First-principles data

Cu by DFT-PBE → volume 12.0 Å³ per atom [experiment: volume 11.81 Å³/atom (diffraction)]
MnO3Sn in R3c by PET-OMat-S (machine-learned potential) (remark: not the ground state) → volume 12.3 Å³ per atom [experiment: MnO3Sn (R-3): volume 12.02 Å³/atom (diffraction)]